Calculated properties

According to rev-vdW-DF2, Bi substituting for Se (site 3 of 3) in Ge4SSe3 in Pm (8.33% Bi) has a theoretical widest band gap in the vicinity of the Fermi level of 0.376 eV and a theoretical E_LUMO − E_HOMO of 0.000 eV. In experiments on GeS0.25Se0.75 (alloy, Pnma), the band gap is 1.27 eV (nanostructure, diffuse reflectance).

According to HSE06@PBE, triclinic rubidium tungsten oxide (Rb2WO4) in P-1 has a theoretical widest band gap in the vicinity of the Fermi level of 6.190 eV and a theoretical E_LUMO − E_HOMO of 6.190 eV.

According to HSE06@PBE, As substituting for S in tetragonal SiS2 in I-42d (25% As) has a theoretical widest band gap in the vicinity of the Fermi level of 1.225 eV, a total spin moment per cell of 1 μB and a maximum local spin moment of 0.292 μB.

At the DFT-PBE level, orthorhombic indium aluminum nitride (InAl2N3) in Cmc21 shows a theoretical widest band gap in the vicinity of the Fermi level of 1.680 eV and a theoretical E_LUMO − E_HOMO of 1.680 eV.

At the r2SCAN+D3(BJ) level, As on the Te site (site 4 of 4) in monoclinic BiSbSeTe2 in Pm (doped with 12.5% arsenic) shows a theoretical widest band gap in the vicinity of the Fermi level of 0.252 eV and a theoretical E_LUMO − E_HOMO of 0.000 eV.

According to DFT (r2SCAN), a neutral Ge vacancy (4-fold site) in Ge5SiN8 in F-43m (28-atom cell) has a theoretical widest band gap in the vicinity of the Fermi level of 1.799 eV and a theoretical E_LUMO − E_HOMO of 0.303 eV.

At the DFT-PBE level, Al on the Si site (site 3 of 4) in trigonal GeSi2C3 in P3m1 (doped with 6.25% aluminum) shows a theoretical widest band gap in the vicinity of the Fermi level of 1.943 eV and a theoretical E_LUMO − E_HOMO of 0.000 eV.

According to PBE0@PBE, P on the Sb site in tetragonal ordered AlAs0.5Sb0.5 in P-4m2 (on 1 of 8 sublattice sites) has a theoretical widest band gap in the vicinity of the Fermi level of 1.920 eV and a theoretical E_LUMO − E_HOMO of 1.920 eV.

According to HSE06@PBE, S on the Se site (site 3 of 3) in trigonal ordered In0.75Ga0.25Te0.25Se0.75 in P3m1 (on 1 of 12 sublattice sites) has a theoretical widest band gap in the vicinity of the Fermi level of 0.891 eV and a theoretical E_LUMO − E_HOMO of 0.891 eV.

At the hybrid DFT (HSE06) level, trigonal SnGe3Si8 in P3m1 shows a theoretical widest band gap in the vicinity of the Fermi level of 0.405 eV and a theoretical E_LUMO − E_HOMO of 0.405 eV.

According to HSE03, Pb on the Al site (site 1 of 3) in trigonal ordered Sc0.25Al0.75N in P3m1 (on 1 of 12 sublattice sites) has a theoretical widest band gap in the vicinity of the Fermi level of 1.995 eV and a theoretical E_LUMO − E_HOMO of 0.000 eV.

At the hybrid DFT (HSE06) level, Zn2TiO4 in P4322 shows a theoretical widest band gap in the vicinity of the Fermi level of 4.111 eV and a theoretical E_LUMO − E_HOMO of 4.111 eV. Experimentally, Zn2TiO4 (cubic inverse spinel, Fd-3m) has an optical gap of 3.56 eV (direct Tauc plot, phase assigned within multiphase powder, diffuse reflectance Tauc plot).

According to PBE+D4+U, Ga on the Cd site (site 1 of 3) in trigonal ordered Cd0.5Zn0.5S0.5Se0.5 in P3m1 (on 1 of 9 sublattice sites) has a theoretical widest band gap in the vicinity of the Fermi level of 1.296 eV and a theoretical E_LUMO − E_HOMO of 0.000 eV. When Cd0.5Zn0.5S0.5Se0.5 (wurtzite, P63mc) is measured, the band gap is 2.43 eV (film, 300 K, optical transmission).

According to DFT (r2SCAN), rhombohedral gallium scandium oxide (GaSc3O6) in R-3 has a theoretical widest band gap in the vicinity of the Fermi level of 4.845 eV and a theoretical E_LUMO − E_HOMO of 4.845 eV.

According to PBE+D3, a neutral interstitial O atom in zinc telluride (ZnTe) (periodic cell with 32 atoms) has a theoretical widest band gap in the vicinity of the Fermi level of 1.109 eV and a theoretical E_LUMO − E_HOMO of 1.109 eV. In the lab, undoped ZnTe (F-43m) shows a band gap of 2.28 eV (298 K).

At the DFT-PBE level, P substituting for C in SiC in I-4m2 (under +1% of biaxial strain in the (001) plane, 1 in 16) shows a theoretical widest band gap in the vicinity of the Fermi level of 0.842 eV and a theoretical E_LUMO − E_HOMO of 0.000 eV. Experiment gives undoped SiC (hexagonal, c = 1.5117 nm, P63mc) a band gap of 2.86 eV (300 K).

According to HSEsol, Pb substituting for In (next to 1 Ga, 2 S and 1 Se) in In2Ga2S3Se in Pm (1 in 8) has a theoretical widest band gap in the vicinity of the Fermi level of 1.477 eV.

At the DFT-PBE level, a neutral vacancy on the Ti sublattice in tetragonal Ti4LaSr2NaO12 in P-42m (periodic cell with 40 atoms) shows a theoretical widest band gap in the vicinity of the Fermi level of 1.949 eV and a theoretical E_LUMO − E_HOMO of 0.000 eV.

At the HSE06+D3(BJ)-ATM level, monoclinic ordered Hf0.5Ti0.5Cl4 in P2 shows a theoretical widest band gap in the vicinity of the Fermi level of 3.661 eV and a theoretical E_LUMO − E_HOMO of 3.661 eV.

At the revPBE level, Ge3Si3N8 in P-6 shows a theoretical widest band gap in the vicinity of the Fermi level of 3.195 eV and a theoretical E_LUMO − E_HOMO of 3.195 eV.

According to DFT-PBE, As on the Ge site (site 2 of 2) in trigonal GeSi5 in P3m1 (on 1 of 6 sublattice sites) has a theoretical widest band gap in the vicinity of the Fermi level of 0.485 eV and a theoretical E_LUMO − E_HOMO of 0.000 eV.

At the DFT (r2SCAN) level, Cl on the Se site (next to 1 Pt and 2 Zr) in a sheet of PtZrS2Se2 (doped with 12.5% chlorine) shows a theoretical widest band gap in the vicinity of the Fermi level of 0.836 eV and a theoretical E_LUMO − E_HOMO of 0.000 eV.

According to HSE06@PBE, rhombohedral potassium mercury phosphide (K4HgP2) in R-3m has a theoretical widest band gap in the vicinity of the Fermi level of 1.622 eV and a theoretical E_LUMO − E_HOMO of 1.622 eV.

According to hybrid DFT (HSE06), Te on the Br site in CsCl-type CsBr in Pm-3m (on 1 of 16 sublattice sites) has a theoretical widest band gap in the vicinity of the Fermi level of 3.220 eV, a theoretical E_LUMO − E_HOMO of 1.230 eV, a total spin moment per cell of 1 μB and a maximum local spin moment of 0.462 μB. Experimentally, undoped CsBr (Pm-3m) has a band gap of 7.3 eV.

According to DFT-PBE, a neutral vacancy on the Sr sublattice in rhombohedral Sr2NCl in R-3m (28-atom simulation cell, +1% equibiaxial strain parallel to (0001)) has a theoretical widest band gap in the vicinity of the Fermi level of 1.946 eV and a theoretical E_LUMO − E_HOMO of 0.258 eV.

At the DFT-PBE level, a neutral Ti interstitial in TiSiC2 in P3m1 (36-atom cell) shows a theoretical widest band gap in the vicinity of the Fermi level of 0.993 eV and a theoretical E_LUMO − E_HOMO of 0.000 eV.

According to r2SCAN+D3(BJ), a neutral vacancy on the Si sublattice (site 1 of 3) in monoclinic SiO2 in C2 (periodic cell with 24 atoms) has a theoretical widest band gap in the vicinity of the Fermi level of 3.815 eV and a theoretical E_LUMO − E_HOMO of 1.201 eV. When undoped SiO2 (phase not stated) is measured, the band gap is 8.95 eV.

According to PW91, La on the Ba site in tetragonal barium calcium tungsten oxide (Ba2CaWO6) in I4/m (on 1 of 6 sublattice sites) has a theoretical widest band gap in the vicinity of the Fermi level of 2.989 eV and a theoretical E_LUMO − E_HOMO of 0.000 eV. When undoped Ba2CaWO6 (I4/m) is measured, the band gap is 3.6 eV (powder, diffuse reflectance).

According to HSE03, Si on the Al site in CuPt-type In0.5Al0.5P (on 1 of 7 sublattice sites) (remark: doubtful: the k-mesh, or the interpolation on it, may be too coarse) has a theoretical widest band gap in the vicinity of the Fermi level of 1.696 eV, a total spin moment per cell of 0.000 μB and a maximum local spin moment of 0.000 μB. As measured, In0.5Al0.5P (alloy, F-43m) has a smallest direct gap of 2.61 eV (film, 6e+17 carriers per cm³, p-type cladding layer in laser structure, photoreflectance).

According to HSE06@PBE, monoclinic lead aluminum niobium oxide (Pb2AlNbO6) in Pm has a theoretical widest band gap in the vicinity of the Fermi level of 3.095 eV and a theoretical E_LUMO − E_HOMO of 3.095 eV.

At the SCAN level, Cd on the Li site (site 5 of 6) in triclinic ordered K0.5Na0.5Li3PbO4 in P1 (on 1 of 12 sublattice sites) shows a theoretical widest band gap in the vicinity of the Fermi level of 1.480 eV and a theoretical E_LUMO − E_HOMO of 0.000 eV.

According to DFT-PBEsol, tetragonal BaO2 has a theoretical widest band gap in the vicinity of the Fermi level of 2.091 eV and a theoretical E_LUMO − E_HOMO of 2.091 eV.